Ni<sub>3</sub>S<sub>4</sub> [I4<sub>1</sub>/amd, tetragonal] by LDA -> density of states N(E) averaged over approximately E<sub>F</sub> ± 0.4 eV 0.630 states/eV per atom
TaS<sub>2</sub>, isolated sheet by PBEsol (remark: doubtful) -> density of states N(E) averaged over approximately E<sub>F</sub> ± 0.4 eV 0.616 states/eV per atom
WSiC<sub>2</sub> [P3m1, trigonal] by PBEsol -> density of states N(E) averaged over approximately E<sub>F</sub> ± 0.4 eV 0.294 states/eV per atom
HfTa2Nb4N7 [C2/m] by PBE -> density of states N(E) averaged over approximately E<sub>F</sub> ± 0.4 eV 0.382 states/eV per atom
TaW<sub>2</sub>MoS<sub>8</sub> [Pmm2, orthorhombic], Nb<sub>W</sub> defect (site 1 of 2), 12.5% Nb by r2SCAN+D3(BJ) -> density of states N(E) averaged over approximately E<sub>F</sub> ± 0.4 eV 0.254 states/eV per atom
Ti3NbC4 [Pm-3m] by PBEsol -> density of states N(E) averaged over approximately E<sub>F</sub> ± 0.4 eV 0.247 states/eV per atom, Hill shear modulus 200.4 GPa, Young's modulus (Voigt–Reuss–Hill average) 486.6 GPa, Poisson's ratio (Hill) 0.214, polycrystalline longitudinal sound velocity 9.754 km/s, transverse wave speed c<sub>T</sub> in a polycrystalline solid 5.886 km/s; vs observed: Ti0.75Nb0.25C (alloy, Fm-3m): Young's modulus 497 GPa (nanoindentation)
TaSi<sub>4</sub>C<sub>5</sub> [P3m1, trigonal], N<sub>C</sub> defect (site 5 of 5), 1 in 20 by GFN1-xTB (tight binding) -> density of states N(E) averaged over approximately E<sub>F</sub> ± 0.4 eV 0.231 states/eV per atom
NiCu2 [Immm] by PBEsol (remark: doubtful) -> density of states N(E) averaged over approximately E<sub>F</sub> ± 0.4 eV 0.784 states/eV per atom
Cu<sub>2</sub>SeBr [R3m, rhombohedral], Cl<sub>Br</sub> defect, 1 in 7 by PBEsol -> density of states N(E) averaged over approximately E<sub>F</sub> ± 0.4 eV 0.513 states/eV per atom
ordered PdSe<sub>1.5</sub>S<sub>0.5</sub> [P2<sub>1</sub>, monoclinic] by r2SCAN -> density of states N(E) averaged over approximately E<sub>F</sub> ± 0.4 eV 0.178 states/eV per atom
ThGa [Pnma, orthorhombic] by r2SCAN -> density of states N(E) averaged over approximately E<sub>F</sub> ± 0.4 eV 0.818 states/eV per atom
AgPt<sub>3</sub>Au<sub>2</sub> [C2, monoclinic], Li<sub>Pt</sub> defect (site 2 of 3), 16.7% Li by r2SCAN+rVV10 -> density of states N(E) averaged over approximately E<sub>F</sub> ± 0.4 eV 0.559 states/eV per atom